tetragonal TaVC2 (P4/mmm, tetragonal) / GGA-PBEsol (remark: without LO-TO splitting) / top optical phonon: 703 cm⁻¹
TiSiC2 (P63mc) / SevenNet-0 (machine-learned potential) (remark: without LO-TO splitting) / top optical phonon: 742 cm⁻¹
orthorhombic PbSnSSe (Pmm2, orthorhombic) / r²SCAN (remark: without LO-TO splitting) / top optical phonon: 175 cm⁻¹
trigonal In2O3 (P-3m1, trigonal) / GGA-PBE (remark: without LO-TO splitting) / top optical phonon: 486 cm⁻¹ [experimental value: In2O3 (Ia-3): highest zone-centre phonon = 636 cm⁻¹ (at 10 K, by Raman spectroscopy, on a single crystal)]
hcp Zr / GGA-PBEsol (remark: without LO-TO splitting) / top optical phonon: 162 cm⁻¹
hexagonal Pt6Si2Ge (P-6, hexagonal) / PET-OMat-S (machine-learned potential) (remark: without LO-TO splitting) / top optical phonon: 353 cm⁻¹
cubic BaCaHf2O6 (Fm-3m, cubic) / SevenNet-0 (machine-learned potential) (remark: without LO-TO splitting) / top optical phonon: 823 cm⁻¹
trigonal B2NP (P3m1, trigonal) / GGA-PBE (remark: without LO-TO splitting) / top optical phonon: 954 cm⁻¹
cubic LaAlO3, (111) in-plane biaxial strain of -2% / GGA-PBEsol (remark: without LO-TO splitting) / top optical phonon: 725 cm⁻¹
tetragonal Au5Cl4Br (I4/mmm, tetragonal) / GGA-PBEsol (remark: without LO-TO splitting) / top optical phonon: 274 cm⁻¹
GeO, 2D sheet, in the NiO lattice / SevenNet-0 (machine-learned potential) (remark: without LO-TO splitting) / top optical phonon: 459 cm⁻¹
In3Ga3As5Sb (Pm) / GGA-PBE (remark: without LO-TO splitting) / top optical phonon: 225 cm⁻¹
NbMnB (Fmmm) / PET-OMat-S (machine-learned potential) (remark: without LO-TO splitting) / top optical phonon: 651 cm⁻¹
tetragonal ZrO2 (P42/nmc, tetragonal), uniaxially strained by +2% along [001] / CHGNet 0.3.0 (machine-learned potential) (remark: without LO-TO splitting) / top optical phonon: 572 cm⁻¹ [experimental value: unstrained ZrO2 (tetragonal, P42/nmc): highest zone-centre phonon = 648 cm⁻¹ (powder, Raman spectroscopy)]
cubic Lu3GaN4 (Pm-3m, cubic) / MACE-MPA-0 (machine-learned potential) (remark: without LO-TO splitting) / top optical phonon: 489 cm⁻¹
wurtzite SiGe, -3.6% uniaxial deformation along [0001], cell otherwise fixed / DFT-LDA (remark: without LO-TO splitting) / top optical phonon: 435 cm⁻¹ [experimental value: Si0.5Ge0.5 (diamond-type random alloy, Fd-3m): highest zone-centre phonon = 490 cm⁻¹ (film, 300 K, Raman scattering)]